First-principles data

Formula	Symmetry	Theory	Result	lab value
lithium beryllium nitride LiBeN	Pnma	DFT (PBE)	cell volume per atom 6.7 Å3/atom	LiBeN (P21/c): volume = 8.58 Å³/atom (diffraction)
Rb2ScInBr6	Fm-3m	r2SCAN+rVV10	ρ 3.67 g/cm3; energy relative to the most stable decomposition products 68 meV/atom; cohesion energy 3.44 eV atom⁻¹	-
barium rhodium niobium oxide Ba$_{2}$RhNbO$_{6}$	Fm$\bar{3}$m	r2SCANh	theoretical E$_{g}$ (direct) 2.39 eV; ρ 7.14 g/cm3; energy relative to the most stable decomposition products 10 meV/atom	-
Rb$_{2}$CrBr$_{2}$Cl$_{2}$	Cmce	r2SCAN+U	bulk modulus 18 GPa	-
Fe$_{2}$(AsO$_{4}$)(PO$_{4}$)	P1	r2SCAN+U	theoretical electronic band gap 3.29 eV	-
zinc manganese chloride ZnMnCl$_{4}$	Fdd2	r2SCAN+U	net magnetic moment μ 0.00 μB per atom	-
TaIrZn intermetallic	P6$_{3}$/mmc	DFT (PBE)	net magnetic moment μ 0.00 μB per atom	-
Hg$_{2}$GeSe$_{4}$	I$\bar{4}$2m	HSEsol	enthalpy of formation -0.32 eV atom⁻¹	-